Computed values

| compound | symmetry | case | theory | remark | highest Γ-point phonon frequency [1/cm] | observed |
|---|---|---|---|---|---|---|
| Pb2MgSeTe2 | I4mm | - | PET-OMat-S (machine-learned potential) | without LO-TO splitting | 198 | - |
| rocksalt ScN | Fm-3m | - | PBE | without LO-TO splitting | 283 | ScN (Fm-3m): highest zone-centre phonon 340.7 cm⁻¹ (film, spectroscopic ellipsometry) |
| In3P2As | P3m1 | (0001)-plane biaxial strain: +1.5% | PET-OMat-S+D3(BJ) (machine-learned potential) | without LO-TO splitting | 315 | - |
| wurtzite CuCl | - | uniaxially strained by +1% along [1-100] | PET-OMat-S+D3(BJ) (machine-learned potential) | without LO-TO splitting | 277 | unstrained CuCl (F-43m): highest zone-centre phonon 166 cm⁻¹ (4.2 K, inelastic neutron scattering) |
| CoRhAl6 | P-6m2 | - | PET-OMat-S (machine-learned potential) | without LO-TO splitting | 395 | - |
| Mn2SiMoO7 | Cm | - | MACE-MPA-0 (machine-learned potential) | without LO-TO splitting | 909 | - |
| AlGa3N4 | P3m1 | uniaxially strained by -2.25% along [11-20] | PET-OMAD-S (machine-learned potential) | without LO-TO splitting | 754 | - |
| TaGe | F-43m | - | PBE | without LO-TO splitting | 234 | - |